Calculated properties

AlSiTe3 [R-3]; G0W0@r2SCAN (with r2SCAN's spin-orbit coupling added); theoretical lowest direct energy gap at the G0W0 level including spin–orbit interaction: 1.84 eV; theoretical direct QP gap minus fundamental QP gap (G_0W_0, SOC included): 0.00 eV
SnGeB6 [Imma]; HSE06; enthalpy of formation: 0.07 eV per atom
zircon-type ZrSiO4, gap: G0W0; MPB, on r2SCAN with the gap of G0W0@r2SCAN; min. wavelength for anomalous dispersion (negative β2) in a waveguide: 507 nm
LiZrSe2 [P63/mmc]; r²SCAN; maximum local magnetic moment: 0.44 μ_B; magnetic polarization J: 0.00 T; energy gain of the FM state over the most stable alternative spin configuration: -10 meV per magnetic atom
Co2NbSb [Fm-3m]; r²SCAN; density ρ: 9.53 g cm⁻³; formation energy ΔEcp relative to the most competing phases: 311 meV/atom; cohesive energy Ec: 4.57 eV per atom; density of states at the Fermi level: 0.07 per eV per atom
TmMgAgAs2 [P3m1]; r2SCAN+rVV10; enthalpy of formation: -0.94 eV per atom
SnBiAsTe [R3m]; r²SCAN; K0: 34 GPa
Re3TcRu2B9 [P3m1]; r²SCAN; V/N: 9.5 Å^3/atom
PbGeO3 [R-3]; r2SCAN+rVV10; K0: 48 GPa [lab value: PbGeO3 (Pm-3m): bulk modulus = 196 GPa (powder, Birch-Murnaghan fit to diamond-anvil-cell P-V data)]
ordered Cd0.5Zn0.5Sb0.5As0.5 [P212121], (111) face; r²SCAN; surface energy per unit area: 0.47 J/m2
KNbSe2 [P-6m2]; HSE06; theoretical lowest direct bandgap: 1.34 eV
Sc2Cu2In [P4/mbm]; r²SCAN; enthalpy of formation: -0.42 eV per atom
ZrV2 [I41/amd]; r²SCAN; transport spin polarization (negative if minority spins dominate): 0.00 %; minimum plasma frequency over all directions: 1.10 eV; highest Drude plasma frequency along any direction: 1.77 eV; ρ × λ: 37.5 10⁻¹⁶ Ω m²; resistivity–mean free path product along the most favorable axis: 24.2 10⁻¹⁶ Ω m²; resistivity–mean free path product along the least favorable axis: 51.8 10⁻¹⁶ Ω m²
cadmium oxide [F-43m]; HSE06; theoretical band gap: 0.99 eV [lab value: CdO (Fm-3m): optical gap = 2.5 eV (direct)]
Zr5Cu4 [I4/mmm], (100) face; r²SCAN; surface energy per unit area: 1.94 J/m2
AuAlGeTe4 [I-4]; r2SCAN with spin-orbit coupling; Rashba contribution to the spin texture at the conduction band edge (r2SCAN): 0.00 %; single-axis share of the spin texture at the conduction band minimum in r²SCAN: 50 %; overall single-axis fraction of the CBM spin texture (r2SCAN): 50 %; valley splitting energy at the top of the valence band with the r2SCAN meta-GGA: 0.000 meV
α-AlF3 [R-3c], temperature: 300, grain: 20; Boltzmann equation in PET-MAD, on a structure that the potential relaxed and DFT didn't; relative weight of the Wigner coherence term in κ_lat at room temperature (BTE with an ML interatomic potential): 2.92 %; MLIP-BTE ratio of four-phonon to total scattering for heat-conducting modes at room temperature: 7.4 %; phonon mean free path at which the normalized cumulative κL reaches 0.5 (BTE with an MLFF, T = 300 K): 12.0 nm; lattice contribution to the a-axis thermal conductivity at room temperature (MLFF + BTE): 17.26 W/m·K; BTE-calculated LTC along the b axis at room temperature using a machine-learning force field (MLFF): 17.26 W/m·K; κph ∥ c (300 K, BTE, ML potential): 24.13 W/m·K [lab value: AlF3 (phase not stated): thermal conductivity = 0.31 W/(m K) (cross-plane, 0.194-0.544 um film on sapphire)]
CaMn4O5 [I-4]; r2SCAN+U; shear modulus of elasticity: 24 GPa; Young modulus: 67 GPa
Si2Te3 [P-3]; HSE06; net magnetization: 0.00 Bohr magnetons per atom
Co2AlB2 [I4/mmm]; r²SCAN; density ρ: 6.05 g cm⁻³; cohesive energy Ec: 5.26 eV per atom; density of states at the Fermi level: 0.488 per eV per atom
BaS2O6 [Pa-3]; HSE06; enthalpy of formation: -1.82 eV per atom
Li2Ni19Si6O32 [C2/m]; r²SCAN; V/N: 9.1 Å^3/atom
Co2Al4O9 [P-3c1], temperature: 300; HSE06; lattice thermal conductivity along the most conductive direction at room temperature from the Boltzmann transport equation with HSE06: 35.31 W/m·K; HSE06-BTE average κ_lat at room temperature with no isotope scattering: 35.30 W/m·K; fraction of the scattering of heat-carrying phonons arising from four-phonon (4ph) processes in an HSE06 Boltzmann transport calculation at room temperature: 1.8 %; Λ50 at room temperature (phonon BTE, HSE06): 99.2 nm; aa component of the lattice thermal conductivity tensor at room temperature (phonon Boltzmann equation, DFT-HSE06): 34.77 W/m·K; lattice thermal conductivity along the b axis at room temperature from the Boltzmann transport equation with HSE06: 34.77 W/m·K
Ba3Ag2Si2Te8 [I-42d]; r2SCAN+rVV10; enthalpy of formation: -0.92 eV per atom